Simulation summary

formula, symmetry, system, method, result, expt.
ZnPdO₂, Pmna, +2% isotropic strain within the (010) plane, MACE-MPA-0 (machine-learned potential), average volume per atom 12.6 Å³/atom, -
MgZn₃O₄, Amm2, -3.6% axial strain along [010] at fixed cross-section, DFT (PBEsol), calculated bandgap 1.15 eV, "Mg0.25Zn0.75O (alloy, wurtzite, P63mc): band gap = 3.8 eV (film, 300 K, optical absorption)"
Ge₂BC₂, I4/mmm, -, DFT (PBE), average volume per atom 12.5 Å³/atom, -
YLu₃Ni₄Sb₄, P4̄3m, at 9 GPa, r2SCAN meta-GGA, average volume per atom 18.9 Å³/atom, -